{"compound": "HfReS2Se2", "space_group": "No. 156", "method": "DFT (LDA)", "density of states within about 0.2 eV of the Fermi level [states/eV per atom]": 0.517}
{"compound": "GdRhIn5", "space_group": "No. 123", "method": "DFT-PBEsol", "density of states within about 0.2 eV of the Fermi level [states/eV per atom]": 0.404, "spin polarisation near the Fermi level [%]": -28.66, "largest spin moment on one atom [μB]": 6.770}
{"compound": "MnGaAlS4", "system": "ultrathin sheet, uniaxially strained in-plane by +4.5%, normal to a shortest lattice vector", "method": "DFT-PBE", "density of states within about 0.2 eV of the Fermi level [states/eV per atom]": 0.239, "spin polarisation near the Fermi level [%]": 20.12, "largest spin moment on one atom [μB]": 3.916, "energy relative to the unstrained cell [meV/atom]": 7.516, "uniaxial stress, positive in tension [N/m]": 3.220}
{"compound": "NbTiMoN3", "space_group": "No. 38", "system": "under biaxial strain of +1.6% in the (001) plane, other dimensions fixed", "method": "LAK", "density of states within about 0.2 eV of the Fermi level [states/eV per atom]": 0.082}
{"compound": "Si2CGe", "space_group": "No. 25", "system": "shear strain of +6.75% between the [100] and [001] directions", "method": "DFT (r2SCAN)", "density of states within about 0.2 eV of the Fermi level [states/eV per atom]": 0.123}
{"compound": "beta-MnO2", "space_group": "P42/mnm", "system": "-1.5% biaxial strain in the (001) plane, other dimensions held", "method": "DFT-PBEsol", "density of states within about 0.2 eV of the Fermi level [states/eV per atom]": 0.253, "largest spin moment on one atom [μB]": 2.383, "energy relative to the unstrained cell [meV/atom]": 8.009, "mean in-plane stress, positive in tension [GPa]": -9.150, "experiment": "unstrained MnO2 (P42/mnm): ordered moment = 2.34 μB (for Mn)"}
{"compound": "Ni2AlGe", "space_group": "No. 225", "system": "lattice parameters set to Ni2MnGe values", "method": "PW91", "density of states within about 0.2 eV of the Fermi level [states/eV per atom]": 0.336, "mean Fermi velocity [10⁵ m/s]": 7.239, "largest spin moment on one atom [μB]": 0.000}
{"compound": "Fe3AlB", "space_group": "No. 221", "system": "lattice parameters set to Ti3AlB values", "method": "DFT-PBE", "density of states within about 0.2 eV of the Fermi level [states/eV per atom]": 1.393, "spin polarisation near the Fermi level [%]": -74.67, "largest spin moment on one atom [μB]": 2.497}
{"compound": "TiNbRu4Al2", "space_group": "R-3m", "system": "+1% biaxial strain in the (0001) plane", "method": "DFT-PBE", "density of states within about 0.2 eV of the Fermi level [states/eV per atom]": 0.569, "energy relative to the unstrained cell [meV/atom]": 3.331, "mean in-plane stress, positive in tension [GPa]": 3.612}
{"compound": "CuAl4", "space_group": "No. 68", "method": "vdW-DF", "remark": "doubtful: the k-mesh, or the interpolation on it, may be too coarse", "density of states within about 0.2 eV of the Fermi level [states/eV per atom]": 0.347}
{"compound": "ThPb", "space_group": "No. 141", "method": "r2SCAN+SOC", "density of states within about 0.2 eV of the Fermi level [states/eV per atom]": 0.901, "mean Fermi velocity [10⁵ m/s]": 3.644}
{"compound": "Ag3CuAu2Sn2", "space_group": "No. 38", "method": "DFT (r2SCAN)", "density of states within about 0.2 eV of the Fermi level [states/eV per atom]": 0.250}
{"compound": "VFeCoNi", "space_group": "No. 47", "method": "WC", "remark": "doubtful", "density of states within about 0.2 eV of the Fermi level [states/eV per atom]": 0.486, "mean Fermi velocity [10⁵ m/s]": 3.105, "spin polarisation near the Fermi level [%]": -75.35, "largest spin moment on one atom [μB]": 1.928}
{"compound": "NbWGe2Si2", "space_group": "Cm", "system": "+1% biaxial strain in the (001) plane", "method": "DFT-PBEsol", "density of states within about 0.2 eV of the Fermi level [states/eV per atom]": 0.267, "energy relative to the unstrained cell [meV/atom]": 3.285, "mean in-plane stress, positive in tension [GPa]": 3.762}
{"compound": "NiSbS4", "space_group": "No. 10", "method": "DFT-PBE", "remark": "doubtful: it relaxed to a cell whose proportions differ from the given one's by over 8%", "density of states within about 0.2 eV of the Fermi level [states/eV per atom]": 0.572}
{"compound": "HfCu", "space_group": "Cm", "method": "DFT-PBE", "density of states within about 0.2 eV of the Fermi level [states/eV per atom]": 0.839}
{"compound": "HfNb3", "space_group": "No. 10", "method": "DFT-PBEsol", "density of states within about 0.2 eV of the Fermi level [states/eV per atom]": 1.413}
{"compound": "MoTi2NbN4", "space_group": "No. 10", "method": "DFT (LDA)", "density of states within about 0.2 eV of the Fermi level [states/eV per atom]": 0.460}
{"compound": "B2 TiRu", "space_group": "Pm-3m", "system": "at 3 GPa", "method": "DFT-PBE", "density of states within about 0.2 eV of the Fermi level [states/eV per atom]": 0.257, "mean Fermi velocity [10⁵ m/s]": 7.192}
{"compound": "GeSSe", "space_group": "No. 156", "system": "+2% uniaxial deformation along [11-20]", "method": "r2SCAN+rVV10", "density of states within about 0.2 eV of the Fermi level [states/eV per atom]": 0.158}
{"compound": "InNbP2Cl2", "space_group": "P2/m", "system": "on the lattice of InNbP2Br2", "method": "vdW-DF-C09", "remark": "doubtful", "density of states within about 0.2 eV of the Fermi level [states/eV per atom]": 0.470}
{"compound": "TiNbCl6", "space_group": "No. 225", "method": "DFT-PBEsol", "density of states within about 0.2 eV of the Fermi level [states/eV per atom]": 0.607}
{"compound": "β-Nb2N", "space_group": "P-31m", "system": "+2.4% biaxial strain in the (0001) plane", "method": "DFT (LDA)", "density of states within about 0.2 eV of the Fermi level [states/eV per atom]": 0.418}
{"compound": "HfV3Si4", "space_group": "Pmm2", "system": "+1% biaxial strain in the (100) plane", "method": "DFT-PBE", "density of states within about 0.2 eV of the Fermi level [states/eV per atom]": 0.648, "energy relative to the unstrained cell [meV/atom]": 0.539, "mean in-plane stress, positive in tension [GPa]": 0.106}